Simulation summary

| formula | symmetry | functional | volume per atom [Å^3/atom] | experiment |
|---|---|---|---|---|
| MgPd5Al4 | P4/mmm | PET-MAD-S 1.6 (machine-learned potential) | 14.6 | - |
| mercury zinc telluride HgZn$_{2}$Te$_{3}$ | Imm2, #44 | LDA | 29.3 | - |
| AuCu$_{2}$Al$_{3}$ intermetallic | P4/mmm, #123 | SevenNet-l3i5 (machine-learned potential) | 14.5 | - |
| potassium silver gold arsenide K$_{3}$AgAu$_{2}$As$_{2}$ | C2/m, #12 | LAK | 29.4 | - |
| SnPbSeTe | I$\bar{4}$m2, #119 | r²SCAN | 31.1 | - |
| ZnTiO3 | Cmc21 | SevenNet-l3i5 (machine-learned potential) | 10.9 | - |
| fluorite-type PtSn$_{2}$ | - | PBEsol | 22.5 | volume = 22.19 Å³/atom (diffraction) |
| MgLaCuP2 | P3m1 | HSE06 | 20.6 | - |
| aluminum zirconium titanium oxide Al$_{4}$Zr$_{2}$TiO$_{12}$ | R$\bar{3}$, #148 | r²SCAN | 10.0 | - |
| InGa$_{4}$AlAs$_{3}$N$_{3}$ | P1, #1 | PET-MAD-S 1.6 (machine-learned potential) | 16.8 | - |
| uranium tungsten carbide UWC$_{2}$ | Pnma, #62 | r²SCAN | 12.5 | - |
| CoGa$_{2}$Al$_{6}$ intermetallic | Immm, #71 | PBEsol | 16.9 | - |